Simulation summary

Compound	Space group	System	experimental value	Functional	Remark	Bulk elastic modulus [GPa]
NaSr2SiBr	P4mm	-	-	PET-MAD-S 1.6 (machine-learned potential)	-	15
chromium nitride (CrN)	I4/mmm	-	CrN (Pnma): bulk modulus = 262 GPa (powder, 295 K, synchrotron XRD in a diamond-anvil cell)	DFT-r2SCAN	-	270
Mg6Zn2BN	P4/mmm	-	-	MACE-MPA-0 (machine-learned potential)	-	55
TaCoAl10	R-3	-	-	PET-OMat-S (machine-learned potential)	-	101
Ba2SbNbO6	P4/mmm	-	-	MACE-MPA-0 (machine-learned potential)	-	105
Ba3SSe2	P-6m2	-	-	PBE+D3	-	42
ZrSiO4	Cmmm	-	ZrSiO4 (zircon, I41/amd): bulk modulus = 227 GPa (single crystal, linear P-V fit, static compression XRD)	DFT-PBE	-	231
body-centered cubic Na	-	-	bulk modulus = 6.8 GPa (300 K)	DFT-PBEsol	-	8
rock salt InN	Fm-3m	-	bulk modulus = 170 GPa	DFT (LDA)	-	189
In4BSb5	Cm	-	-	PET-OMat-S (machine-learned potential)	-	43
MgCd2SeTe2	P3m1	-	-	revPBE+D3	-	42
SnCd4SeTe4	R3m	-	-	PET-OMAD-S (machine-learned potential)	-	53
B1 ZnO	-	-	bulk modulus = 191 GPa (powder, 300 K, X-ray P-V-T Birch-Murnaghan fit)	PBE+D3(BJ)	doubtful	176
barium lead oxide (Ba3PbO)	Pm-3m	at the lattice parameters of Sr3PbO	-	DFT (LDA)	-	85
dhcp Al	P63/mmc	-	Al (fcc, Fm-3m): bulk modulus = 76 GPa	DFT-r2SCAN	-	92
ordered Hg0.5Zn0.5Se	P63mc	-	-	r2SCAN+D3(BJ)	-	58
lutetium gallium aluminum oxide (Lu2GaAlO6)	R3	-	-	DFT-PBE	-	144
yttrium scandium indium nitride (YScInN3)	P3m1	-	-	DFT-PBE	-	170
IrCu3N	Pm-3m	-	-	SevenNet-0 (machine-learned potential)	-	193
cubic BaTiO3	Pm-3m	-	bulk modulus = 200 GPa (cubic perovskite)	BLYP	-	153
intermetallic La4AgAlSn2	C2/m	-	-	PET-OMAD-S (machine-learned potential)	-	61
CsTi2CP	P4mm	-	-	PET-MAD-S 1.6 (machine-learned potential)	-	45
MgSn2SSe2	P-3m1	-	-	PET-OMat-S (machine-learned potential)	-	56
Pb3SnTe4	Cmmm	-	-	DFT (LDA)	-	49